Calculated properties

Hg3SSe2 in No. 156, -2.4% [11-20] uniaxial strain, lateral dimensions fixed
functional: PBE0
remark: doubtful: the k-mesh, or the interpolation on it, may be too coarse
calculated band gap E_g: 0.48 eV

HSSeY in No. 11
functional: PBEsol
average electron effective mass: 0.99 m0

N3Rb in No. 140, same cell size and shape as KN3
functional: DD-RSH-CAM
calculated band gap E_g: 7.75 eV

Ni2Si2Zr in No. 139, at 10 GPa
functional: SCAN
calculated band gap E_g: 0.00 eV

CdMgO3Zn in No. 156
functional: PBEsol+D3
enthalpy of formation: -1.75 eV atom⁻¹

CaLiP in No. 187
functional: PBEsol
lowest Γ-point phonon frequency excluding acoustic modes (imaginary reported as negative): 130.8 cm^-1

AlBN2 in R3m, +0.8% uniaxial strain along [0001]
functional: TASK
calculated E_g (direct): 5.254 eV

AgScTi in No. 129
functional: r²SCAN+SOC
enthalpy of formation: -0.08 eV atom⁻¹

TiFeIrZn in F-43m
functional: r2SCAN
remark: doubtful: the result may have an error that comes from the set-up or the analysis
lowest Γ-point phonon frequency excluding acoustic modes (imaginary reported as negative): -267.0 cm^-1

ordered In0.5Ga0.25Al0.25P in No. 156, at 6 GPa
functional: GAM
mean atomic volume: 21.7 A^3/atom

CoGaMn2 in No. 216
functional: OFR2
remark: doubtful: the run may have ended in a false, metastable or unconverged electronic or spin state
magnetic moment: 1.93 μ_B/atom
measured: saturation moment per atom = 0.495 μB (polycrystal, 5 K, SQUID)

MgNiPtZn in No. 216, same cell size and shape as MgIrPtZn
functional: PBEsol+SOC
electronic density of states near the Fermi level (within about 0.2 eV): 0.502 states/eV per atom
largest atomic spin magnetic moment: 0.001 Bohr magnetons